DFT results

Calculations on TaTiSi₄ in P2/c ((2+2) SL) with GGA-PBEsol yield a mean atomic volume of 14.0 Å^3/atom.
Calculations on Cu₄SnGeS₂Te₄ in Pmm2 ((1+1) SL) with HSE yield a mean atomic volume of 24.9 Å^3/atom.
With PBEsol+DMFT, we obtain for TiSeS in Imma ((1+1) SL) a maximum long-time d-shell magnetic moment in the paramagnetic phase of 0.000 μ_B and a largest instantaneous d-electron local moment of 1.450 μ_B.
Calculations on Mg₂TaPd₃ in P4/mmm with GGA-PBEsol yield a mean atomic volume of 15.6 Å^3/atom.
With GGA-PBEsol, we obtain for Co₂Cu₂NiAg in Amm2 ((1+1) SL) a ρ of 9.623 g/cm3, an average nearest-neighbour interatomic distance of 2.437 Å, a unit cell dimension a of 3.795 Å, a lattice parameter b of 3.530 Å, a lattice constant c of 10.60 Å and a mean nearest-neighbour (NN) distance of cobalt for a coordination number of 12 of 2.561 Å.
Calculations on Y2Si3Ge3 in C2/m (2 + 2 superlattice) with r²SCAN yield a mean atomic volume of 19.8 Å^3/atom.
Calculations on Ta₄Mn₃Fe in Pmmm with GGA-PBEsol yield a density of states N(E) averaged over approximately EF ± 0.4 eV of 0.616 states/eV per atom, a spin polarisation of the electronic states near the Fermi level of 24.28 % and a largest single-site spin moment (m_max) of 0.647 μ_B.
With MS2, we obtain for HfGeO4 in I41/a (remark: doubtful) a directionally averaged hole effective mass (harmonic mean) of 1.384 m0.
Calculations on TbYCuInC in Pmm2 ((2+2) SL) with HSE12s yield a density of states N(E) averaged over approximately EF ± 0.4 eV of 0.523 states/eV per atom, a spin polarisation of the electronic states near the Fermi level of 1.80 % and a largest single-site spin moment (m_max) of 6.051 μ_B.
Calculations on LiLa₂AuO₂TeS in Pm ((2+2) SL) with GGA-PBEsol yield a mean atomic volume of 19.3 Å^3/atom.
Calculations on Au2Al in Pnma with PET-OMat-S (machine-learned potential) yield a mean atomic volume of 16.9 Å^3/atom.
With r²SCAN, we obtain for Cs₃RbK₂Bi₂ in P3m1 a mean atomic volume of 52.6 Å^3/atom.
Calculations on SrPt2GeSi in P4/nmm with PET-MAD-S 1.6 (machine-learned potential) yield a bulk elastic modulus of 106 GPa.
Calculations on MnVFeSi in Pmm2 ((4+4) SL) with GGA-PBEsol (remark: doubtful) yield a density of states N(E) averaged over approximately EF ± 0.4 eV of 1.025 states/eV per atom, a spin polarisation of the electronic states near the Fermi level of 10.16 % and a largest single-site spin moment (m_max) of 2.132 μ_B.
With GW (G0W0 from r2SCAN), we obtain for CuBSeS in P4̄ ((2+2) SL) a calculated bandgap of 2.23 eV.
Calculations on Hf₂Zr₂C₂SeS in P6̄m2 ((1+1) SL) with HSE yield a calculated bandgap of 0.00 eV.
Calculations on Na₂ZnFeF₆ in C2/m ((1+1) SL) with WC yield a largest single-site spin moment (m_max) of 3.640 μ_B.
Calculations on AsPTe₂S₄ in P1 ((2+2) SL) with GGA-PBEsol yield a mean nearest-neighbour (NN) distance of phosphorus for a coordination number of 3 of 2.143 Å.
With PET-OMat-S (machine-learned potential), we obtain for Ta₃Ru in Cmcm a ΔEf of -0.23 eV per atom.
Calculations on Ba4Hg3Ga in Pmm2 with HSE yield a calculated bandgap of 0.00 eV.
With HISS, we obtain for BaSr₃In₄As₂P₂ in Cm ((2+2) SL) a calculated bandgap of 0.00 eV.
With GGA-PBEsol, we obtain for Mo₃W₃Si₂ in R3̄ ((2+2) SL) a θD from elastic constants of 457.3 K.
With PBEsol+DMFT, we obtain for Ti₄GaCuZn₆ in P2/c ((2+2) SL) a calculated bandgap of 0.00 eV.
With r²SCAN, we obtain for Co₂Zn₂SnGe in Amm2 ((1+1) SL) a ρ of 7.815 g/cm3, an average nearest-neighbour interatomic distance of 2.434 Å, a unit cell dimension a of 4.293 Å, a lattice parameter b of 5.379 Å, a lattice constant c of 8.095 Å and a mean nearest-neighbour (NN) distance of tin for a coordination number of 6 of 2.594 Å.
Calculations on ZrTaV₂GeSi in P4mm ((1+1) SL) with r²SCAN yield a mean atomic volume of 15.7 Å^3/atom.
With SevenNet-l3i5 (machine-learned potential), we obtain for BaSrRuNbO₆ in R3̄m ((2+2) SL) a Voigt–Reuss–Hill shear modulus of 68.27 GPa, a VRH Young's modulus of 180.4 GPa, a νH of 0.321, a longitudinal sound speed in the polycrystalline material of 6.402 km/s, a vt (polycrystal) of 3.285 km/s and a θD from elastic constants of 459.9 K.
Calculations on MnFePtNi₃ in Pmmm ((2+2) SL) with r²SCAN (remark: doubtful: it includes the strain energy of another functional's geometry) yield a ΔEf of -0.12 eV per atom.
Calculations on Mg2YLuAu4Zn4 in P2/m (1 + 1 superlattice) with r²SCAN yield a ΔEf of -0.60 eV per atom.
With rVV10, we obtain for a sheet of Mg₂Ga₂S₅ a valence band maximum below the vacuum level of 5.69 eV.
With GW (G0W0 from r2SCAN), we obtain for Cs₂TeSeS₄ in P1 a calculated bandgap of 2.22 eV.
With r²SCAN, we obtain for CaF2-type PtAl₂ a ρ of 8.036 g/cm3, an average nearest-neighbour interatomic distance of 2.557 Å, a unit cell dimension a of 5.905 Å and a mean nearest-neighbour (NN) distance of aluminum for a coordination number of 4 of 2.557 Å. Experiment gives PtAl2 (Fm-3m) a density of 7.963 g/cm³ (X-ray) and a = 5.927 Å (polycrystal, Guinier powder XRD).
With SCAN+rVV10, we obtain for CsZnP in P6₃/mmc a directionally averaged hole effective mass (harmonic mean) of 0.217 m0.